Computed values

[PET-OMat-S (machine-learned potential)] MnNi₃S₄ [P4̄3m], under biaxial strain of -2.25% in the (110) plane: volume = 16.8 Å³/atom
[r2SCAN+rVV10] MnO [Cmc21]: volume = 12.7 Å³/atom [experiment: MnO (Fm-3m): volume 10.99 Å³/atom (diffraction)]
[GGA-PBEsol] LiCdCl₃ [Pm3̄m]: volume = 26.8 Å³/atom
[SevenNet-l3i5 (machine-learned potential)] Cu3Au-type NbIr₃, under biaxial strain of +2.25% in the (001) plane: volume = 15.5 Å³/atom [experiment: unstrained NbIr3 (Pm-3m): volume 14.75 Å³/atom (diffraction)]